Calculated properties

AM05 gives MnZr2MoB8 in Pmmm a computed bandgap energy of 0.0 eV. HSE predicts that HfTiSO in P3m1, No. 156 has a computed bandgap energy of 0.0 eV. GW (G₀W₀@PBE) predicts that lanthanum oxyselenide in P3̄m1, No. 164 (+0.5% biaxial strain in the (10-10) plane) has a computed bandgap energy of 3.7 eV. GGA-PBEsol gives B2 AlCo in Pm-3m a computed bandgap energy of 0.0 eV. Experimentally, AlCo (Pm-3m) has a band gap of 0 eV (metallic, no gap). mBJ predicts that PbSrZrSnO₆ in P4/mmm, No. 123 has a computed bandgap energy of 3.4 eV. HSE gives Pb9TiO11 in P4 a computed bandgap energy of 2.5 eV. rev-vdW-DF2 predicts that Hf₄SSe₇ in P3m1, No. 156 (+2% biaxial strain in the (0001) plane, other dimensions held) has a computed bandgap energy of 0.6 eV. PBEsol0 predicts that Cs₂SnGeI₆ in P4/mmm, No. 123 has a computed bandgap energy of 1.0 eV. Experiment gives Cs2SnGeI6 (alloy, R3m) a band gap of 1.5 eV (film, optical absorption). GLLB-SC predicts that ScInN₂ in P3m1, No. 156 (on the lattice of ScGaN2) has a computed bandgap energy of 3.2 eV. LDA predicts that GaAlSb2 in R3m (+2% biaxial strain in the (0001) plane) (remark: doubtful: so small a gap may close between the k-points) has a computed bandgap energy of 0.0 eV. GGA-PBE predicts that Ca6AuMg in C2/m has a computed bandgap energy of 0.0 eV. WC predicts that AuAg₂Sn₃ in Cmmm, No. 65 has a computed bandgap energy of 0.0 eV. HSE gives YSc₂InN₄ in I4/mmm, No. 139 a computed bandgap energy of 1.6 eV. r²SCAN gives a sheet of W₂SSe₃ a computed bandgap energy of 1.7 eV. WC predicts that In4NPAs2 in P-42m has a computed bandgap energy of 0.0 eV. GGA-PBEsol predicts that diamond-structure elemental silicon (at 8 GPa) has a computed bandgap energy of 0.3 eV. Experiment gives Si (Fd-3m) a band gap of 1.14 eV (undoped). GGA-PBE predicts that VMoS₂Te₂ in P6̄m2, No. 187 has a computed bandgap energy of 0.0 eV. GGA-PBE predicts that silicon(IV) oxide in Fddd, No. 70 (+1% uniaxial strain along [100]) has a computed bandgap energy of 5.5 eV. In the lab, unstrained SiO2 (amorphous, fused silica) shows a band gap of 8.7 eV. GGA-PBE predicts that carbon in Fd3̄m, No. 227 (+1% biaxial strain in the (111) plane, other dimensions held) has a computed bandgap energy of 4.1 eV. As measured, unstrained C (diamond, Fd-3m) has a band gap of 5.5 eV. optB88-vdW predicts that Hg₆SSe₅ in Cm, No. 8 has a computed bandgap energy of 0.0 eV. HSE predicts that CuAu-type InGaAs₂ has a computed bandgap energy of 0.4 eV. As measured, Ga0.5In0.5As (alloy, F-43m) has a band gap of 0.72 eV (polycrystal, 300 K, direct, n = 5e16 to 2.5e18 cm-3, photoconductivity). HSE06@PBE predicts that tin dibromide in P4₂/mnm, No. 136 has a computed bandgap energy of 2.1 eV. Measurements on SnBr2 (Pnma) find a band gap of 3.4 eV (powder, 300 K, diffuse reflectance). LDA gives Hf₃MoTi₂N₆ in C2/m, No. 12 a computed bandgap energy of 0.0 eV. GGA-PBE predicts that Ti3GeO8 in Cmmm (on the lattice of Sn3GeO8) has a computed bandgap energy of 1.2 eV.